{"compound": "PbHgS2", "space_group": "C2/m", "method": "PBEsol", "formation enthalpy [eV/atom]": -0.30}
{"compound": "tetragonal TiBaO3", "system": "uniaxial strain ∥ [110]: +2.4%", "method": "CHGNet 0.3.0 (machine-learned potential)", "volume [A^3/atom]": 13.5, "measured": "unstrained TiBaO3 (P4mm): volume 12.85 Å³/atom (diffraction)"}
{"compound": "LaLuO3", "space_group": "Imma", "method": "r2SCAN-L", "calculated min. direct gap [eV]": 3.773, "measured": "LaLuO3 (Pnma): optical gap 5.6 eV (at an unstated temperature, on a single crystal)"}
{"compound": "trigonal AlFe8Ti3", "space_group": "P3m1", "method": "r2SCAN", "remark": "doubtful", "formation enthalpy [eV/atom]": -0.21}
{"compound": "orthorhombic PdCo3Mn", "space_group": "Imm2", "system": "(010)-plane biaxial strain: -3.6%, cell clamped out of plane", "method": "HSE06", "net magnetic moment μ [μ_B/atom]": 1.93}
{"compound": "trigonal W3Ti3C4", "space_group": "P3m1", "method": "HSE06", "calculated electronic band gap [eV]": 0.00}
{"compound": "2H-CuYO2", "system": "(10-10) in-plane biaxial strain of -2.4%", "method": "r2SCAN", "volume [A^3/atom]": 14.9}
{"compound": "Hf4Ru5In", "space_group": "P4/mmm", "method": "PBEsol", "formation enthalpy [eV/atom]": -0.64}
{"compound": "rhombohedral BiSnInCu3", "space_group": "R3", "method": "LDA", "remark": "doubtful: it includes the strain energy of another functional's geometry", "formation enthalpy [eV/atom]": 0.20}
{"compound": "ZnIn2Se4", "space_group": "R3m", "method": "r2SCAN+rVV10", "calculated electronic band gap [eV]": 0.32, "measured": "ZnIn2Se4 (defect chalcopyrite, I-4): band gap 1.82 eV (298 K)"}
{"compound": "monoclinic GaBi2S4I", "space_group": "C2/m", "method": "BLYP", "calculated electronic band gap [eV]": 1.28}
{"compound": "rhombohedral CoIr2Zr4", "space_group": "R-3m", "system": "(0001) in-plane biaxial strain of -2%", "method": "PET-OMat-S (machine-learned potential)", "energy relative to the unstrained structure [meV per atom]": 6.984, "average of the two in-plane principal stresses (tension taken as positive) [GPa]": -2.939}
{"compound": "cubic In4LaCa", "space_group": "F-43m", "method": "mBEEF", "DOS near EF (about ±0.2 eV) [states/eV per atom]": 0.658}
{"compound": "Hg6S4SeTe", "space_group": "P3m1", "system": "-3% uniaxial strain along [11-20]", "method": "Stillinger-Weber (force field)", "energy relative to the unstrained structure [meV per atom]": 4.252, "uniaxial stress (+ tensile, − compressive) [GPa]": -1.707}
{"compound": "LuNi5", "space_group": "P6/mmm", "system": "+1% uniaxial strain along [0001]", "method": "r2SCAN", "net magnetic moment μ [μ_B/atom]": 0.31}
{"compound": "hexagonal ScZrB4", "space_group": "P6/mmm", "method": "WC", "calculated electronic band gap [eV]": 0.00}
{"compound": "pilsenite (Bi4Te3)", "method": "LAK", "volume [A^3/atom]": 39.5, "measured": "volume 34.22 Å³/atom (diffraction)"}
{"compound": "cubic CmO2", "space_group": "Fm-3m", "method": "PBEsol+SOC", "net magnetic moment μ [μ_B/atom]": 1.86}
{"compound": "tetragonal PtCoSi", "space_group": "P4/nmm", "method": "PBEsol", "remark": "without LO-TO splitting", "highest-frequency Γ mode without LO–TO splitting [cm⁻¹]": 442}
{"compound": "tetragonal OsMg6S6O2", "space_group": "I4/mmm", "method": "r2SCAN", "hole effective mass mh* harmonically averaged over directions [m_e]": 1.710}
{"compound": "tetragonal In3Rh4Ti", "space_group": "I4/mmm", "method": "MACE-MPA-0 (machine-learned potential)", "remark": "doubtful: it relaxed to a cell whose proportions differ from the given one's by over 8%", "softest optical mode frequency at q = 0 (negative if unstable) [cm⁻¹]": 94.83}
{"compound": "tetragonal GaKTe2", "space_group": "I-42d", "method": "TPSS", "calculated min. direct gap [eV]": 1.540}
{"compound": "orthorhombic AlYGeO5", "space_group": "Pbam", "system": "[100], [001] shear strain component = +1.12%", "method": "PBEsol", "remark": "doubtful", "hole effective mass mh* harmonically averaged over directions [m_e]": 1.300}
{"compound": "hexagonal ScPo", "space_group": "P63/mmc", "method": "PBEsol", "remark": "doubtful", "mean magnitude of the group velocity on the Fermi surface [10⁵ m/s]": 2.899}
{"compound": "monoclinic Ga2As2Se3Te3", "space_group": "P2/m", "method": "HSE06+D3(BJ)", "DOS near EF (about ±0.2 eV) [states/eV per atom]": 0.191}
{"compound": "orthorhombic Ga2PdSc2", "space_group": "Amm2", "method": "AM05", "DOS near EF (about ±0.2 eV) [states/eV per atom]": 0.685}
{"compound": "tetragonal Ti3ScP2", "space_group": "I4mm", "method": "PBEsol", "remark": "without LO-TO splitting", "highest-frequency Γ mode without LO–TO splitting [cm⁻¹]": 387}
{"compound": "orthorhombic Cu3SbTe4", "space_group": "Pmm2", "system": "Aem2 site ordering", "method": "HSE06", "remark": "doubtful: it includes the strain energy of another functional's geometry", "energy per atom referenced to the I-42m atomic arrangement [meV per atom]": 76.86}
{"compound": "rhombohedral PtRh4Si2", "space_group": "R-3m", "method": "PBEsol", "volume [A^3/atom]": 14.1}
{"compound": "orthorhombic Li3NaK8As4", "space_group": "Imm2", "system": "at the lattice parameters of K8NaLi3P4", "method": "r2SCAN", "calculated electronic band gap [eV]": 0.87}
{"compound": "tetragonal CuPt4Ni4", "space_group": "I4/mmm", "system": "(110) in-plane biaxial strain of +3%", "method": "MACE-MPA-0 (machine-learned potential)", "volume [A^3/atom]": 13.6}
{"compound": "monoclinic PtHfCa4O8", "space_group": "P2/m", "method": "r2SCAN", "volume [A^3/atom]": 12.9}